r2SCAN run on MgSb4Se7 (space group P-3m1, No. 164), (10-14)-oriented surface finished: surface energy = 0.28 J/m²
r2SCAN run on Cu2ZnGeTeS3 (space group P1) (remark: without LO-TO splitting) finished: highest zone-center phonon frequency = 346 cm⁻¹
an optimally tuned hybrid (PBE-based) run on chalcopyrite CuAlS2 (space group I-42d, No. 122) finished: tuned share of exact exchange at short range = 25.9 %, spread of the Wannier function that it's tuned on = 3.02 Å²
r2SCAN run on Th3P4-type La3Te4 finished: volume = 32.7 Å³ per atom [experiment: volume 31.88 Å³/atom (diffraction)]
r2SCAN run on Hf6CoBi2 (space group P-62m, No. 189), (11-21)-oriented surface, no spin finished: surface energy = 1.55 J/m²
r2SCAN run on HoCoGe3 (space group Cmmm, No. 65) finished: spread of the superconducting gap over the Fermi surface in r2SCAN = 109 %, coherence length without defects in r2SCAN = 125 nm, London penetration depth without defects in r2SCAN = 67 nm, product of λ and the phonons' mean square energy in r2SCAN = 189 meV², logarithmic mean energy of the phonons that couple in r2SCAN = 13.2 meV
r2SCAN+rVV10 run on TaAl5 (space group P4/nmm, No. 129), (113)-oriented surface finished: surface energy = 1.52 J/m²
r2SCAN run on ScTiSn (space group I4/mmm, No. 139) finished: theoretical band gap = 0.00 eV
isotropic Eliashberg theory in r2SCAN run on Mg2Zr4O (space group C2/m, No. 12) finished: superconducting temperature by isotropic Eliashberg theory = 1.9 K
rev-vdW-DF2 run on Ge3Te4 (space group R3m, No. 160) finished: theoretical band gap = 0.00 eV
Boltzmann equation in r2SCAN run on Cd5OS4 (space group I-4m2, No. 119) finished: ratio of the best direction's lattice thermal conductivity to the worst's at 300 K by the Boltzmann equation in r2SCAN = 1.54, lattice thermal conductivity in its worst direction at 300 K by the Boltzmann equation in r2SCAN = 4.33 W/(m K), mean width of the phonons, as a share of their frequency, in r2SCAN at 300 K = 1.3 %, mean lattice thermal conductivity at 300 K by the Boltzmann equation in r2SCAN = 5.89 W/(m K)
r2SCAN run on Hf2Ni3P3 (space group Pnma, No. 62) finished: shear modulus = 97 GPa, Young's modulus = 249 GPa
r2SCAN with independent particles and G0W0's gap run on ordered MgTe0.75Se0.25 (space group P-4m2, No. 115), gap: G0W0, wavelength: 589, thickness: 10000 finished: spread of the onset of absorption between polarisations = 0.10 eV, absorption coefficient at 589 nm = 0.00 per μm, limiting solar efficiency of a film 10000 nm thick = 0.064 %, electronic permittivity by independent particles = 4.49, Abbe number = 19.7
r2SCAN run on Sr2Zn3As2O2 (space group I4/mmm, No. 139), (105)-oriented surface finished: ionization potential = 3.65 eV
r2SCAN+rVV10 run on Y3Se4 (space group C2/m, No. 12) finished: bulk modulus = 66 GPa
r2SCAN run on ordered Mg0.25Cd0.75S (space group P-43m, No. 215) finished: net magnetic moment = 0.00 μB per atom
HSE06 run on BaCaMgP2 (space group Cmc21, No. 36) finished: theoretical least direct gap = 1.63 eV
r2SCAN run on sulvanite-type Cu3TaSe4 (space group P-43m, No. 215), (100)-oriented surface finished: ionization potential = 4.69 eV
r2SCAN with the coupling to phonons run on Zr2Sb (space group I4/mmm) finished: Sommerfeld coefficient γ in r2SCAN = 5.81 mJ/(mol K²)
r2SCAN run on NdTm3S6 (space group P21/m, No. 11) finished: bulk modulus = 81 GPa
HSE06+D3 run on SnSiO3 (space group R-3, No. 148) finished: formation energy = -2.26 eV per atom
r2SCAN+rVV10 run on Ag2CuSbTe4 (space group I-42m, No. 121), (001)-oriented surface (remark: perhaps lowered by a distortion) finished: surface energy = 0.32 J/m²
HSE06 run on Tm2S3 (space group Pnma, No. 62) (remark: 4f levels left out) finished: theoretical band gap = 1.35 eV [experiment: Tm2S3 (cubic): band gap 2.43 eV]
r2SCAN, harmonic run on Pt2RhGe (space group Fmmm, No. 69) finished: lowest optical phonon at Γ (negative if imaginary) by r2SCAN = 33 cm⁻¹, highest phonon at Γ without the LO shift by r2SCAN = 271 cm⁻¹, lowest phonon among the waves that double the cell (negative if imaginary) by r2SCAN = 40 cm⁻¹, most imaginary phonon (negative, or 0 if there is none) by r2SCAN = 0 cm⁻¹, top of the phonon spectrum by r2SCAN = 271 cm⁻¹, mean phonon frequency by r2SCAN = 137 cm⁻¹